HfTi₅CN₅ (P3m1, No. 156) by HSE03 -> electronic DOS in a window of about ±0.4 eV centered on the Fermi energy 0.306 states/eV per atom
In₅B₂PSb₆ (R3m, No. 160) by r2SCAN meta-GGA -> electronic DOS in a window of about ±0.4 eV centered on the Fermi energy 0.075 states/eV per atom
TiZrHfTe₃S₃ (P1, No. 1) by BEEF-vdW -> electronic DOS in a window of about ±0.4 eV centered on the Fermi energy 0.319 states/eV per atom, formation energy referenced to the P312 phases of HfZrTiS₆ and HfZrTiTe₆ 9.664 meV/atom
Co₁₀SiGe (C2/m, No. 12) by AM05 -> electronic DOS in a window of about ±0.4 eV centered on the Fermi energy 1.334 states/eV per atom, spin polarization P close to the Fermi level -53.69 %, maximum atom-resolved spin moment 1.388 μB
CuO (Pca2₁, No. 29), constrained to the SnO lattice by r²SCAN+rVV10 -> electronic DOS in a window of about ±0.4 eV centered on the Fermi energy 0.380 states/eV per atom, spin polarization P close to the Fermi level -46.57 %, frequency of the highest optical mode at Γ in the computed cell 637.2 cm-1, maximum atom-resolved spin moment 0.540 μB [experiment: unstrained CuO (C2/c): ordered moment 0.6 μB (for Cu, approximate)]
PtZr₃Se₈ (P-3m1, No. 164), external pressure of 3 GPa by rVV10 -> electronic DOS in a window of about ±0.4 eV centered on the Fermi energy 0.210 states/eV per atom
CdPt₂Ca₂ (C2/m, No. 12) by mTASK -> electronic DOS in a window of about ±0.4 eV centered on the Fermi energy 0.349 states/eV per atom
eta-Mn3N2 (I4/mmm), +3% biaxial strain in the (001) plane, other dimensions held by AM05 -> electronic DOS in a window of about ±0.4 eV centered on the Fermi energy 0.458 states/eV per atom, maximum atom-resolved spin moment 3.345 μB [experiment: unstrained Mn3N2 (I4/mmm): ordered moment 3.4 μB (for Mn, 11 K, neutron powder diffraction)]